Computed values

As measured, VO2 (Pnma) has a volume of 11.21 Å³/atom (diffraction). paramontroseite vanadium dioxide in Pnma was studied in SevenNet-0 (machine-learned potential) (remark: doubtful: it relaxed to a cell whose proportions differ from the given one's by over 8%), where its volume equals 11.4 A^3/atom.

In the lab, GaAs (F-43m) shows a volume of 22.59 Å³/atom (diffraction). GaAs in P63/mmc was studied in r2SCAN meta-GGA, where its volume equals 19.1 A^3/atom.